Simulation summary

| compound | symmetry | case | experiment | theory | remark | result |
|---|---|---|---|---|---|---|
| NaMnSb | P4/nmm | - | - | DFT (PBEsol) | - | total magnetic moment per atom 0.00 μB/atom |
| AlNbSe₂Te₂ | - | sheet | - | optB88-vdW | - | electronic density of states near the Fermi level (within about 0.2 eV) 0.330 states/eV per atom |
| KMnP | P4/nmm | +1.5% (001) biaxial strain | unstrained KMnP (P4/nmm): volume 22.77 Å³/atom (diffraction) | DFT (PBE) | not the ground state | volume per atom 26.1 Å^3/atom |
| O₈Ti₃Zr | P2 | P = 10 GPa | - | DFT (PBEsol) | - | maximum distance from Zr to its first-shell neighbors 2.204 Å; volume change -5.532 % |
| AlHfN₃Ti₃ | P6̄m2 | - | - | DFT (PBEsol) | - | volume per atom 11.7 Å^3/atom |
| MoTe₄W | P6̄m2 | - | - | DFT-LDA | - | Voigt–Reuss–Hill shear modulus 38.70 GPa; modulus of elasticity (Hill average) 90.65 GPa; C11 147.0 GPa; C12 30.49 GPa; C13 14.29 GPa |
| Fe₂PdPt | I4/mmm | - | - | EAM (force field) | - | Voigt–Reuss–Hill shear modulus 58.07 GPa; modulus of elasticity (Hill average) 158.0 GPa; Γ-point frequency of the computational cell's topmost phonon branch 248.8 cm⁻¹; relative energy vs. Pmmm ordering 0.870 meV per atom |
| PtCoOSe | R3m | - | - | DFT (PBE) | - | unit-cell edge length a 3.139 Å; c-axis length 20.00 Å; mass per unit volume 10.19 g cm⁻³; mean nearest-neighbor separation 2.075 Å; shortest O–neighbor distance in the first coordination shell 1.998 Å; maximum distance from O to its first-shell neighbors 2.059 Å |
| MgTe₄Y₂ | P6̄m2 | - | - | revPBE | - | effective mass of electrons 1.06 m0 |
| LiRhAl2 | Fm-3m | - | volume 13.35 Å³/atom (diffraction) | r2SCAN meta-GGA | - | volume per atom 13.6 Å^3/atom |
| HSi₃ | - | sheet, biaxially strained in plane by +2% | - | DFT-LDA | - | E_vac − E_VBM 4.88 eV |
| NbSi₄Ta | P2 | - | - | DFT (PBEsol) | - | unit-cell edge length a 4.771 Å; cell parameter along the b axis 8.260 Å; c-axis length 6.568 Å; mass per unit volume 7.433 g cm⁻³; mean nearest-neighbor separation 2.569 Å; β angle of the conventional unit cell 90.00 deg |
| BHfW | P3m1 | - | - | DFT (PBEsol) | - | mass per unit volume 14.34 g cm⁻³; mean nearest-neighbor separation 2.226 Å; unit-cell edge length a 3.141 Å; c-axis length 5.059 Å; B-site bond length averaged over the 6 nearest neighbours 2.255 Å |
| HfN₂Zr | C2/m | - | - | DFT (PBE) | - | unit-cell edge length a 10.71 Å; cell parameter along the b axis 3.228 Å; c-axis length 11.19 Å; mass per unit volume 10.39 g cm⁻³; mean nearest-neighbor separation 2.262 Å; β angle of the conventional unit cell 100.1 deg |
| Cl₆LaY | P6̄ | +1% (0001) biaxial strain | - | r2SCAN meta-GGA | - | energy relative to the unstrained structure 0.332 meV per atom; mean biaxial stress (tension positive) 0.329 GPa |
| BaBr₆Li₂Sr | P4/mmm | - | - | PET-MAD-S 1.6 (machine-learned potential) | - | E_form -2.16 eV/atom |
| GaGeMn | P4/nmm | -0.5% (100) biaxial strain | - | PET-OMat-S (machine-learned potential) | - | energy relative to the unstrained structure 0.357 meV per atom; mean biaxial stress (tension positive) -0.763 GPa |
| Hf₃N₈Ti₅ | Pmmm | - | - | DFT (PBE) | - | computed band gap 0.00 eV |
| AlCsF₆Ni | Imma | - | - | r2SCAN meta-GGA | - | largest single-site spin moment (m_max) 1.770 μ_B |
| AsBrZr | - | sheet, biaxially strained in plane by +2% | - | HSE06 hybrid DFT | - | computed band gap 2.64 eV |
| S₅TaV | Pm | P = 3 GPa | - | DFT (PBE) | - | total magnetic moment per atom 0.00 μB/atom |
| PbSn4 | I-4m2 | - | - | r2SCAN meta-GGA | doubtful: it includes the strain energy of another functional's geometry | E_form 0.06 eV/atom |
| bismuth selenide (Bi₂Se₃) | Pnma | +2% (100) biaxial strain | - | PBE+D3(BJ) | - | maximum distance from Bi to its first-shell neighbors 3.439 Å; strain component in the direction normal to (100) -1.760 % |
| AlCs₂H₆Li | Fm3̄m | - | - | GW (G0W0 from PBE) | - | computed Eg (direct) 4.597 eV |
| BiCa₂O₆Ta | I4/m | - | - | DFT (PBEsol) | - | harmonic average of the effective mass of holes over crystal directions 0.492 m0 |
| Al4C2Ge | R3m | at 4 GPa | - | DFT (PBE) | - | electronic density of states near the Fermi level (within about 0.2 eV) 0.272 states/eV per atom |
| perovskite potassium magnesium fluoride | - | - | volume 12.70 Å³/atom (diffraction) | PBE+D3(BJ) | - | volume per atom 12.9 Å^3/atom |
| NaAu3S2 | C2/m | at 1.5 GPa | - | r2SCAN meta-GGA | - | volume per atom 22.0 Å^3/atom |
| Co₃In₂O₂ | R3̄m | - | - | DFT (PBEsol) | - | electronic density of states near the Fermi level (within about 0.2 eV) 0.820 states/eV per atom; spin polarisation of the electronic states near the Fermi level -41.58 %; largest single-site spin moment (m_max) 0.180 μ_B |
| Ge₄Si₃Sn | P4̄m2 | +0.8% uniaxial deformation along [001] | - | r2SCAN meta-GGA | - | volume per atom 23.1 Å^3/atom |
| Au₂CuSn₃ | C2/m | - | - | MACE-MPA-0 (machine-learned potential) | - | Voigt–Reuss–Hill shear modulus 18.70 GPa; modulus of elasticity (Hill average) 51.70 GPa; Poisson's ratio (Hill) 0.382; polycrystalline longitudinal sound velocity 3.122 km s⁻¹; transverse elastic wave velocity in the polycrystal 1.363 km s⁻¹; elastic Debye temperature θD 162.6 K |
| arsenic triselenide (As₂Se₃) | C2/m | -2% (100) biaxial strain | - | PBE+D3(BJ) | - | maximum distance from Se to its first-shell neighbors 2.940 Å; strain component in the direction normal to (100) 1.400 % |